Calculated properties

formula, symmetry, system, method, remark, result, experimental value
beryllium lead sulfide Be3PbS4, P-43m, -, r2SCAN meta-GGA, doubtful: the cell is unstable against strain in DFT, elastic stiffness c11 98.47 GPa; elastic stiffness c12 58.10 GPa; elastic stiffness c44 -27.91 GPa, -
Sr3As2, R-3c, -, HSE06 hybrid DFT, doubtful, reciprocal of the direction-averaged inverse hole effective mass 0.476 m_0, -
indium gallium aluminum arsenide In4Ga3AlAs8, P-4m2, -, HSE06 hybrid DFT, -, calculated minimum direct band gap 0.864 eV, -
Pd-Ni-Ag compound Pd9NiAg2, P4/mmm, -2% biaxial strain in the (001) plane, r2SCAN meta-GGA, "doubtful: the k-mesh, or the interpolation on it, may be too coarse", max. atomic spin moment ms 1.061 μB, -
Ti-Co-Pt compound Ti4CoPt, P4/mmm, -, DFT-LDA, doubtful: it includes the strain energy of another functional's geometry, enthalpy of formation -0.48 eV atom⁻¹, -
C6H6BFO2, P21/c, -, r2SCAN meta-GGA, -, conduction-band effective mass 2.95 m_0, -
Ca2LaRuO6, C2/m, -, SevenNet-0 (machine-learned potential), -, bulk elastic modulus 119 GPa, -
vanadium nickel silicide VNi3Si2, P-6m2, -, optB88-vdW, -, average DOS within approximately ±0.2 eV of the Fermi level 0.745 states/eV per atom, -
CsClF, I4/mmm, -, GGA-PBEsol, without LO-TO splitting, highest phonon wavenumber at q = 0 (without LO–TO splitting) 407 cm⁻¹, -
CuBC4N4, P-43m, -, HSE06 hybrid DFT, -, lattice parameter a 5.442 angstrom; mass per unit volume 1.839 g/cm^3; mean nearest-neighbor separation 1.277 angstrom, "a = 5.431 Å (X-ray diffraction), density = 1.849 g/cm³ (from X-ray cell)"
lead cadmium zinc selenide Pb2CdZnSe4, P3m1, -, GGA-PBEsol, -, conduction-band effective mass 0.54 m_0, -
Ag-Ni-Au compound Ag2NiAu, P4/mmm, at 1.5 GPa, r2SCAN meta-GGA, -, average volume per atom 15.4 Å³ per atom, -
chalcopyrite GaAgS2, I-42d, -, r2SCAN0, -, calculated band gap 3.21 eV, "band gap = 2.6 eV (chalcopyrite, direct, approximate)"
wurtzite-stannite Cu2MgSiSe4, -, +3% biaxial strain in the (010) plane, GGA-PBEsol, doubtful, reciprocal of the direction-averaged inverse hole effective mass 0.698 m_0, -
RuRhCo4, C2/m, -, GGA-PBEsol, -, mass per unit volume 9.714 g/cm^3; mean nearest-neighbor separation 2.448 angstrom; lattice parameter a 8.292 angstrom; cell parameter along the b axis 4.505 angstrom; length of lattice vector c 4.954 angstrom; conventional unit cell angle β 125.7 deg, -
hafnium platinum selenide HfPtSe4, P1, -, r2SCAN+D3(BJ), -, enthalpy of formation -0.93 eV atom⁻¹, -